DFT results

- Ti5Pd3Si8 (Pm): PBE mean atomic volume 15 Å³/atom
- GeS (R3m), (11-20) surface, 3.8 Å film: PBE IP 5.0 eV [measured: GeS (orthorhombic layered, Pnma): ionisation energy = 5.74 eV (XPS)]
- InGa3AlP5 (R3m), neutral Ga vacancy (site 1 of 3), 40-atom cell: HSE03 (remark: doubtful: the moment doesn't fit the electron count, so bands are partly filled on this k-mesh) calculated largest gap near EF 0.987 eV, calculated HOMO-LUMO gap 0.000 eV, net magnetic moment of the simulation cell (spin only) 2 μ_B, maximum local spin moment 0.342 μ_B
- ordered Al0.75Ga0.25N (P-43m): r2SCAN mean atomic volume 11 Å³/atom
- Nb2CN (R-3m): PBEsol DOS near EF (about ±0.2 eV) 0.316 states/eV per atom, avg. Fermi velocity vF 7.379 10⁵ m/s
- face-centered cubic ruthenium, point defect Au_{Ru}, 1/27 substitution: PBEsol ΔE_sub 0.5 eV
- ordered Sn0.4Ge0.6Se0.4Te0.6 (Cm), (010) face, d_slab = 8.3 Å: PBE IP 4.5 eV
- GdCl3 (P63/m): r2SCAN maximum local spin moment 6.766 μ_B
- lead(II) oxide (Pmn21), two-dimensional crystal, number of layers: 1: HSE06@PBE conduction band minimum below the vacuum level 2.3 eV
- WMo3N4 (P-6m2), (11-20) surface, 4.3 Å film: PBE work function 4.0 eV
- ScGaAlN3 (P3m1): PBE lattice constant a 3.051 Å, c-axis lattice parameter 7.392 Å
- BiSbTe3 (P21/m), two-dimensional crystal, number of layers: 1: LDA conduction band minimum below the vacuum level 4.5 eV
- YCu4Al8 (Immm), neutral Al vacancy (10-fold site), 26-atom cell: SCAN DOS near EF (about ±0.4 eV) 0.255 states/eV per atom
- ordered Ta0.75Nb0.25S1.75Se0.25 (P3m1): r²SCAN+D3(BJ) (remark: doubtful) DOS near EF (about ±0.4 eV) 0.625 states/eV per atom
- chromium monosilicide (P213), (001) face, d_slab = 6.8 Å: r2SCAN (remark: doubtful) work function 4.4 eV [measured: CrSi (P213): work function = 3.47 eV (298 K)]
- rock-salt indium nitride (Fm-3m): PBEsol mean atomic volume 13 Å³/atom [measured: InN (P63mc): volume = 15.39 Å³/atom (diffraction)]